Simulation summary

Experimentally, Zn2GeO4 (R-3) has a density of 4.823 g/cm³. When Zn2GeO4 in I-42d (no spin) is calculated with r²SCAN+U, the density is 5.27 g/cm³.
Experiment gives AgSbO3 (R-3) a band gap of 2.5 eV (ilmenite, ceramic, 300 K, spectroscopic ellipsometry). Experiment gives AgSbO3 (Fd-3m) a band gap of 2.3 eV (powder, spectroscopic ellipsometry). When ilmenite silver metaantimonate in R$\bar{3}$ is calculated with HSE06, the calculated least direct gap is 1.83 eV and the calculated band gap with spin-orbit coupling is 1.76 eV.
We ran r²SCAN on Li5N in P42/mnm (remark: the magnetic order is undecided) and found that its net moment is 0.09 μB per atom.
When Hf2MnCo in P4/mmm is calculated with r²SCAN, the largest atomic moment is 1.18 μB, the magnetisation is 0.05 T and the size of the spin polarisation at Fermi level is 52 %.
When Co$_4$Mn$_2$SiAs in P2$_1$/m is calculated with r²SCAN, the largest atomic moment is 3.47 μB, the magnetisation is 1.37 T and the size of the spin polarisation at Fermi level is 28 %.
When dimolybdenum trioxide in R$\bar{3}$c is calculated with r²SCAN, the volume is 10.4 Å³ per atom.
When Mg2MnVO4 in I-4m2 is calculated with r²SCAN+U, the volume is 9.9 Å³ per atom.
When Pd$_7$NiTe in Amm2 is calculated with r²SCAN, the density is 10.66 g/cm³, the energy above competing phases is 38 meV/atom, the cohesive energy is 4.07 eV/atom and the states at Fermi level is 0.52 per eV per atom.